Simulation summary

| crystal | symmetry | case | theory | remark | result | experiment |
|---|---|---|---|---|---|---|
| Rh2MnSe4 | C2/m, monoclinic | constrained to the CoRh2Se4 lattice | PBEsol+DMFT | - | largest lasting moment of a d shell in the paramagnet 4.099 μB; largest instantaneous moment of a d shell 4.182 μB | - |
| beta-As2Te3 | - | +0.8% uniaxial strain parallel to [0001] | MACE-MPA-0+D3(BJ) (machine-learned potential) | - | volume 26.9 Å³/atom | unstrained As2Te3 (C2/m): volume = 28.47 Å³/atom (diffraction) |
| NiLa2As | Pnma, orthorhombic | - | BEEF-vdW | - | energy of formation -0.92 eV/atom | - |
| AuNi6Pt | P4/mmm, tetragonal | (001) plane strained biaxially by -2.25%, remaining dimensions unchanged | GGA-PBEsol | - | mean distance to the nearest neighbour 2.502 Å; shortest distance from Ni to its first shell of neighbours 2.502 Å; longest distance from Ni to its first shell of neighbours 2.554 Å | - |
| Y5Nb2O12 | C2/m | +2% biaxial strain in the (001) plane, other dimensions held | r²SCAN | - | mean distance to the nearest neighbour 2.146 Å; shortest distance from Y to its first shell of neighbours 2.273 Å; longest distance from Y to its first shell of neighbours 2.468 Å | - |
| L12 PtNi3 | Pm-3m | - | optPBE-vdW | - | net moment 0.60 μB/atom | saturation moment per atom = 0.38 μB (Cu3Au type (L1_2), ordered, annealed, ordered; extrapolated to 0 K) |
| IrRuO4 | Cmmm, orthorhombic | - | OFR2 | - | density of states within about 0.2 eV of the Fermi level 0.451 states/eV per atom | - |
| Zr12Al5TlN6 | P-62m | - | PET-OMat-S (machine-learned potential) | - | energy of formation -1.11 eV/atom | - |
| BaSrCu2S2F2 | P4mm | - | DFT-LDA | without LO-TO splitting | top optical phonon 333 cm-1 | - |
| Hf3PtS2Se6 | P2/m | +1% uniaxial strain along [010] | HSE06+D3 | - | longest distance from Pt to its first shell of neighbours 2.554 Å; mean transverse strain -0.216 % | - |
| CS14 | R-3m | +3% biaxial strain in the (0001) plane, other dimensions held | HSE06+D3 | - | mean electron mass 0.74 m_e | - |
| C | C2/m | +1% uniaxial strain along [100], other dimensions held | MACE-MPA-0 (machine-learned potential) | - | energy relative to the unstrained cell 2.228 meV/atom; uniaxial stress, positive in tension 11.54 GPa | - |
| Ga4InHgSe8 | P-42m, tetragonal | -1% equibiaxial strain in (001) | WC | doubtful: the average over energy may be far from the value at the Fermi level itself, and can even change the other way | density of states within about 0.4 eV of the Fermi level 0.230 states/eV per atom | - |
| NpNa5O6 | C2/m, monoclinic | (100) plane strained biaxially by +2.25%, remaining dimensions unchanged | GGA-PBEsol | without LO-TO splitting | top optical phonon 666 cm-1 | - |
| NpAsS | P4/nmm, tetragonal | +0.5% equibiaxial strain in (001) | PET-OMat-S (machine-learned potential) | - | volume 20.3 Å³/atom | - |
| Al6PAs2Sb3 | Cm, monoclinic | - | GGA-PBEsol | doubtful: it relaxed to a cell whose proportions differ from the given one's by over 8% | mean electron mass 0.13 m_e | - |
| AuPt3Si6 | R-3m, rhombohedral | - | MACE-MPA-0 (machine-learned potential) | without LO-TO splitting | top optical phonon 306 cm-1 | - |
| CaLaMg4Cu4 | P-1 | - | PET-OMat-S (machine-learned potential) | - | bulk modulus 47 GPa | - |
| AgNiBa4O8 | Cmmm, orthorhombic | +2% uniaxial strain parallel to [100] | HSE | - | theoretical band gap 0.00 eV | - |
| CoPd4 | I4/mmm | spins parallel | DFT-LDA | - | density of states within about 0.4 eV of the Fermi level 1.345 states/eV per atom; spin polarisation near the Fermi level -28.42 %; largest spin moment on one atom 1.964 μB | - |
| fluorite-type SnO2 | Fm-3m | - | HSE | - | volume 10.8 Å³/atom | SnO2 (P42/mnm): volume = 11.91 Å³/atom (diffraction) |
| Ag3FrS2 | P-3m1, trigonal | - | r²SCAN | - | elastic constant C13 9.67 GPa; elastic constant C33 10.06 GPa; elastic constant C44 10.04 GPa; Poisson's ratio (Hill average) 0.263; longitudinal speed of sound in a polycrystal 2.054 km/s; transverse speed of sound in a polycrystal 1.165 km/s | - |
| InRuNbSc | P4mm, tetragonal | - | mTASK | - | density of states within about 0.2 eV of the Fermi level 0.687 states/eV per atom; mean Fermi velocity 2.666 10⁵ m/s | - |
| Hf3S | P6_322, hexagonal | - | r²SCAN | - | lowest optical phonon at the zone centre (negative if imaginary) 47.68 cm⁻¹ | - |